Calculated properties

Mn2V (I4/mmm) by PET-OMat-S (machine-learned potential) → bulk elastic modulus 192 GPa
Ti2S (P6_3/mmc) by HSE12 → lowest ω_opt(Γ) (< 0 if imaginary) 130.5 1/cm
ordered Mg0.5Zn0.5O (Pmc2_1) by DFT (PBEsol) → theoretical direct gap Eg,dir 2.028 eV; vs measured: Mg0.5Zn0.5O (alloy, P63mc): band gap 4.5 eV (film)
Ni2C (I4/mcm) by hybrid DFT (HSE06) (remark: doubtful) → theoretical band gap 0.0 eV
SnCdGe2P4 (I-4) by PET-OMat-S (machine-learned potential) → ΔHf 0.1 eV per atom
FeMnCo2Sc2Ge4 (C222) by DFT-LDA (remark: not the ground state) → magnetic moment 0.2 μB/atom
Cu3Ag2Ir (P2/m) by SCAN+rVV10 → ΔHf 0.2 eV per atom
Cr2V (I4/mmm) by DFT-LDA → density of electronic states g(E) within roughly 0.2 eV on either side of the Fermi level 0.514 states/eV per atom, Fermi-surface average of vF 5.511 10⁵ m/s
ordered Hf0.75Zr0.25Pd2 (Immm) by PET-MAD-S 1.6 (machine-learned potential) → ΔHf -0.8 eV per atom
Ca6SiGeO2 (Fm-3m) by r2SCAN+rVV10 → ΔHf -1.7 eV per atom
SnSe (P21/m), at 1.5 GPa by DFT-LDA (remark: without LO-TO splitting) → highest phonon wavenumber at q = 0 (without LO–TO splitting) 175 1/cm
Ni3Al (I4/mmm) by PET-OMat-S (machine-learned potential) → V/N 11 Å³ per atom